Q: What does PET-OMat-S (machine-learned potential) give for Ti5RhPd4 in P4/mmm, tetragonal?
A: The volume is 15.5 Å³/atom.

Task: estimate the HSE result for CdGa4Sb4Te in Cm, monoclinic.
Answer: volume 30.0 Å³/atom

Q: What does DFT-LDA give for Cu2Al2STe3 in C2, monoclinic?
A: The volume is 23.8 Å³/atom.

Q: What does r²SCAN+rVV10 give for L12 TiIr3?
A: The volume is 14.2 Å³/atom.
In the lab, it shows a volume of 14.36 Å³/atom (diffraction).

Q: What does PET-OMAD-S (machine-learned potential) give for Y3Sc3C2 in C2, monoclinic?
A: The volume is 21.6 Å³/atom.

Task: estimate the PET-OMAD-S (machine-learned potential) result for TaWSiC3 in Cm, monoclinic.
Answer: volume 12.3 Å³/atom

Q: What does HSE give for Cu3AgZn2Si2S8 in C2, monoclinic?
A: The volume is 19.0 Å³/atom.

Task: estimate the GGA-PBEsol result for Co2PtNiAl2 in P4mm.
Answer: volume 11.8 Å³/atom

Q: What does DFT-LDA give for Al4Se3S3 in Cm, monoclinic?
A: The volume is 20.5 Å³/atom.

Task: estimate the SevenNet-l3i5 (machine-learned potential) result for YSc3GaN5 in Imm2.
Answer: volume 12.0 Å³/atom

Task: estimate the r²SCAN result for BaSr3Sb2O in I4mm.
Answer: volume 32.1 Å³/atom

Task: estimate the PET-OMat-S (machine-learned potential) result for Ni8SiGe7 in R3, rhombohedral.
Answer: volume 13.0 Å³/atom

Task: estimate the GGA-PBEsol result for YPt2Ga in P63/mmc.
Answer: volume 18.3 Å³/atom

Q: What does r²SCAN give for Sc4PtAu2Zn in R-3m, rhombohedral?
A: The volume is 18.8 Å³/atom.

Task: estimate the SevenNet-l3i5 (machine-learned potential) result for La4PSe2S in I4/mmm, tetragonal.
Answer: volume 27.6 Å³/atom

Q: What does HSE give for MnFePt2Ni8 in C2/m?
A: The volume is 12.3 Å³/atom.